Computed values

cubic TiO2 [Fm-3m, #225]; DFT-HSE06; calculated energy band gap 2.5 eV; vs experimental value: TiO2 (phase not stated): band gap 3.1 eV (298 K)
NaLaTe2 [R-3m, #166]; HSE06@PBE; calculated energy band gap 2.0 eV
InGaAl2O6 [R3, #146]; GW (G0W0 from PBE); calculated energy band gap 5.0 eV
NbW7 [Im-3m, #229]; LDA (VWN); calculated energy band gap 0.0 eV
BN [Fmm2]; rev-vdW-DF2; calculated energy band gap 3.4 eV; vs experimental value: BN (phase not stated): band gap 6.4 eV (300 K, indirect)
ScN [P6_3/mmc, #194]; DFT-HSE06; calculated energy band gap 1.4 eV; vs experimental value: ScN (Fm-3m): band gap 0.9 eV
RbFeMo2O8 [P-3m1, #164], +3% strain applied along the [1-100] axis; PBE+U; calculated energy band gap 1.7 eV
Si2SnGe [P31m], -1% biaxial strain in the (0001) plane; PBE0; calculated energy band gap 1.4 eV
GeSi5N8 [I-4, #82], (001) biaxial strain, ε = +1.6%; GFN1-xTB (tight binding); calculated energy band gap 3.6 eV
Sr3HfTiO7 [I4mm, #107], +2.4% (001) biaxial strain, out-of-plane dimension fixed; PBE0; calculated energy band gap 4.0 eV
Ta5MoN6 [P-6m2], +2.4% biaxial strain in the (0001) plane, other dimensions held; DFT-PBEsol; calculated energy band gap 0.0 eV
MoSeTe [P6_3mc, #186], (0001) biaxial strain, ε = -0.8%; PBEsol0; calculated energy band gap 1.7 eV
Hf2ZrTiS8 [P2/m]; GW (G0W0 from PBE); calculated energy band gap 1.2 eV
Al3GaO6 [Cm], -3% biaxial strain in the (010) plane; DFT (LDA); calculated energy band gap 4.2 eV; vs experimental value: Al3GaO6 (alloy, R-3c): band gap 7.88 eV (film, XPS energy-loss onset)
IrSb3 [Im-3], on the lattice of CoSb3; DFT-HSE06; calculated energy band gap 1.0 eV
Pd4Se3S5 [R3, #146]; DFT-r2SCAN; calculated energy band gap 0.0 eV